First-principles data

Measurements on GeS (Pnma) find a formation enthalpy of -69 kJ/mol (298 K). rock-salt germanium monosulfide was studied in MACE-MPA-0 (machine-learned potential), where its energy of formation equals -0.20 eV/atom.
Sc$_2$AlGa$_3$N$_6$ in Cm, #8 was studied in MACE-MPA-0 (machine-learned potential), where its energy of formation equals -0.84 eV/atom.
MnAg in Pm$\bar{3}$m, #221 was studied in PBE (remark: not the ground state), where its energy of formation equals 0.24 eV/atom.
cadmium zirconate in R3c, #161 was studied in PBEsol, where its energy of formation equals -2.49 eV/atom.
L12 TaRh3 in Pm-3m was studied in PET-OMat-S (machine-learned potential), where its energy of formation equals -0.61 eV/atom.
ordered MgS$_{0.625}$Se$_{0.375}$ in P3m1, #156 was studied in MACE-MPA-0 (machine-learned potential), where its energy of formation equals -1.35 eV/atom.
SrCaHf2O6 in I-42m was studied in PBEsol, where its energy of formation equals -3.48 eV/atom.
TiCoPt2Al2 in Amm2 was studied in PBE, where its energy of formation equals -0.74 eV/atom.
Within PET-OMAD-S (machine-learned potential), ZrSnS$_4$ in P2/m, #10 (remark: doubtful: it includes the strain energy of another functional's geometry) is found to have an energy of formation of -0.95 eV/atom.
Within PBEsol, CeBC in I4mm, #107 is found to have an energy of formation of 0.15 eV/atom.
Sc$_3$SbSe$_3$Te$_3$ in Pm, #6 was studied in PBE+D3(BJ), where its energy of formation equals -1.09 eV/atom.
Within PBEsol, ordered Ga$_{0.8}$Al$_{0.2}$Sb in I$\bar{4}$, #82 (remark: doubtful: it includes the strain energy of another functional's geometry) is found to have an energy of formation of -0.12 eV/atom.
Within PET-OMat-S (machine-learned potential), Hf$_2$Ti$_5$IrSi$_8$ in Pm, #6 is found to have an energy of formation of -0.69 eV/atom.
Within RPBE, Ag$_3$ClBr$_2$ in P$\bar{3}$m1, #164 is found to have an energy of formation of -0.45 eV/atom.
In the lab, CoPt (P4/mmm) shows a formation enthalpy of -25 kJ/mol, or -0.13 eV/atom (thermochemical compilation). Within PW91, CoPt in Pm$\bar{3}$m, #221 is found to have an energy of formation of 0.10 eV/atom.
As measured, CoO (cubic, Fm-3m) has a formation enthalpy of -239.3 kJ/mol, or -1.24 eV/atom (298 K). Within PBEsol, cobalt(II) oxide in R$\bar{3}$m, #166 is found to have an energy of formation of -0.67 eV/atom.